elpasolite-type NaK2GaF6 (Fm-3m): calculated and measured properties

### Lattice constant a
| source | value | notes |
|---|---|---|
| r2SCAN | 8.215 Å | calculated |
| measured | 8.246 Å | elpasolite, X-ray diffraction |
| measured | 8.258 Å | 293 K, powder XRD |
| measured | 8.253 Å | 295 K, powder XRD |

### Bulk modulus
| source | value | notes |
|---|---|---|
| r2SCAN | 52.7 GPa | calculated |
| measured | 51.3 GPa | - |